1. Cs2ThI6 (Fm-3m), temperature: 300: PET-OMat, anharmonic (SCPH) (on a structure that the potential relaxed and DFT didn't) MLIP-based SCPH lowest static phonon frequency of the superlattice at room temperature -7 cm⁻¹, static-limit frequency of the lowest-lying mode that doubles the unit cell, from SCPH at room temperature with a machine-learned force field -6 cm⁻¹, anharmonicity measure σ^A at room temperature (SCPH, MLIP) 0.42, vibrational free energy at room temperature from SCPH with a machine-learned potential -127.2 meV per atom
2. AuNbO2Br4 (P42/mmc): r²SCAN+rVV10 total magnetic moment per atom 0.02 μB per atom
3. Sr3Sc2O5Cl2 (I4/mmm, #139): r²SCAN+rVV10 (remark: or more) heaviest principal electron mass 50 m_0, hole effective mass in the heaviest direction 50 m_0
4. K2SnTe3 (Cmc21, #36): r²SCAN+rVV10 V/N 40.5 Å^3/atom; vs observed: K2SnTe3 (Cmce): volume = 36.01 Å³/atom (170 K, diffraction)
5. YIrC2 (P4/nmm, #129): r²SCAN ΔE_f -0.21 eV atom⁻¹
6. TaNb2Te4 (P21/m): r²SCAN+rVV10 ΔE_f -0.49 eV atom⁻¹
7. LiLaSe2 (I41/amd): r²SCAN+rVV10 ε_s 36.7
8. Ra2SrHf3O9 (Fmmm), start: HSE06: G₀W₀@HSE06 lowest direct HSE06+G0W0 bandgap 6.25 eV, minimum direct gap minus fundamental gap (G0W0 on HSE06) 0.00 eV
9. Ba2PtAu (Amm2, #38): r²SCAN total magnetic moment per atom 0.00 μB per atom
10. B11 TiCu: phonons alone in r²SCAN, at 300 K electron mean free path λ at room temperature (r2SCAN) 6.4 nm
11. ScCd3 (P63/mmc, #194): r²SCAN total solar absorptance of a smooth, flat surface 38 %, plasmonic figure of merit −ε′/ε″ at 633 nm 0.36, optical reflectivity at a wavelength of 633 nm 58 %, T_vis (10 nm film) 32 %
12. AgCd2InSe4 (Pmn21, #31), temperature: 300, carriers: electrons, doping: 19: r²SCAN electron deformation potential 4.2 eV, ion-clamped dielectric constant passed to AMSET 7.1
13. ZrS3 (P21/m, #11): r²SCAN+rVV10 lowest optical phonon frequency 83 cm⁻¹, top of the phonon spectrum at Γ with the LO–TO correction applied 537 cm⁻¹
14. Ti4CNF4 (P2/m): r²SCAN+rVV10 ΔE_f -2.61 eV atom⁻¹
15. filled skutterudite LaRu4P12: PBEsol, quasi-harmonic to first order average linear thermal expansion coefficient at room temperature (PBEsol) 6.3 10⁻⁶/K, average linear thermal expansion coefficient from 300 to 1000 K calculated with PBEsol 7.2 10⁻⁶/K, GGA-PBEsol mean Grüneisen coefficient at room temperature 1.43, (∂P/∂T)_V at room temperature from PBEsol 3.30 MPa/K
16. NaCuH3 (I4/mmm, #139): r²SCAN with the coupling to phonons electronic heat capacity coefficient γ_el (r2SCAN functional) 1.80 mJ/(mol K²)